Calculated properties

Measurements on unstrained SiC (cubic, F-43m) find a smallest direct gap of 6.0 eV (300 K). With PBE0, we obtain for wurtzite SiC (-0.8% (11-20) biaxial strain) a calculated Eg^dir of 5.747 eV.
With HSE06+D3(BJ), we obtain for cubic SrF2 [Fm-3m] (at 10 GPa) a calculated Eg^dir of 9.868 eV.
Calculations on half-Heusler TaCoSn with GW (G0W0@PBE) yield a calculated Eg^dir of 1.953 eV.
Measurements on AlSb (zincblende, F-43m) at ambient pressure find a smallest direct gap of 2.22 eV. With GW (G0W0@PBE), we obtain for AlSb [F-43m] (at 6 GPa) a calculated Eg^dir of 3.092 eV.
Calculations on antifluorite Li2Te [Fm-3m] (+2.4% uniaxial strain along [111]) with LDA yield a calculated Eg^dir of 2.969 eV.
With PBE0, we obtain for the gallium aluminum arsenide Ga2AlAs3 [I-4m2] (+0.75% uniaxial deformation along [100]) a calculated Eg^dir of 2.210 eV.
With LDA, we obtain for K2NaInF6 [Fm-3m] a calculated Eg^dir of 5.598 eV.
Experimentally, LiI (Fm-3m) has a band gap of 6.1 eV (NaCl structure). With GLLB-SC, we obtain for cubic LiI a calculated Eg^dir of 7.326 eV.
With PBE+SOC, we obtain for SiGe [Pmma] a calculated Eg^dir of 0.538 eV.
Calculations on the gallium aluminum nitride GaAlN2 [P4/mmm] (-0.75% uniaxial deformation along [110]) with PBE0@PBE yield a calculated Eg^dir of 4.186 eV.
Experiment gives CdF2 (Fm-3m) a smallest direct gap of 8.7 eV. Calculations on fluorite CdF2 [Fm-3m] with optB88-vdW yield a calculated Eg^dir of 3.472 eV.
Calculations on the titanium platinum silicide TiPtSi [F-43m] with HSE yield a calculated Eg^dir of 2.727 eV.